First-principles data

| Compound | Space group | System | Functional | Calculated band gap [eV] | lab value |
|---|---|---|---|---|---|
| In3Al2GaN6 | Cm | - | PBE0@PBE | 2.3 | - |
| Al$_{2}$PAs(11$\bar{2}$0) surface | P3m1, trigonal | 3.9 Å thick film | DFT (PBEsol) | 2.1 | - |
| InGa$_{2}$Al$_{3}$N$_{6}$ | Cm, monoclinic | - | SCAN | 2.4 | - |
| InGaAlAs$_{3}$(11$\bar{2}$0) surface | P3m1, trigonal | 8.2 Å thick film | DFT-LDA | 1.0 | - |
| HfTi$_{3}$O$_{8}$ | I$\bar{4}$2m, tetragonal | - | PBE0 | 4.7 | - |
| CdMgTe$_{2}$(11$\bar{2}$0) surface | P3m1, trigonal | 6.9 Å thick film | DFT (r2SCAN) | 2.6 | - |
| AlBN2 | Pmc21 | - | GW (G0W0@PBE) | 5.5 | - |
| Ga2LaYO6 | R32 | - | HSEsol | 5.6 | - |
| Pb$_{2}$SeS | P4/mmm, tetragonal | - | DFT (r2SCAN) | 0.6 | PbS0.5Se0.5 (alloy, Fm-3m): band gap = 0.33 eV (300 K) |
| 4H-Ag(10$\bar{1}$0) surface | P6$_{3}$/mmc, hexagonal | 10.2 Å thick film | DFT (PBE) | 0.0 | bulk Ag (Fm-3m): band gap = 0 eV (a metal, no gap) |
| GaBP$_{2}$(11$\bar{2}$0) surface | R3m, rhombohedral | 3.5 Å thick film | HSE06@PBE | 2.3 | - |
| InGaAlP$_{3}$(110) surface | C222$_{1}$, orthorhombic | 10.6 Å thick film | HSE06@PBE | 1.4 | - |
| MgZn$_{2}$Cd$_{3}$O$_{6}$ | Cm, monoclinic | - | DFT (PBE) | 0.5 | - |
| KMgSb | P4/nmm | (100) surface, 4.8 Å film | DFT (PBE) | 1.1 | - |
| NbVO$_{5}$(100) surface | Pmn2$_{1}$, orthorhombic | 3.7 Å thick film | LAK | 2.8 | - |
| NbW$_{3}$ | Cmmm, orthorhombic | - | DFT-LDA | 0.0 | - |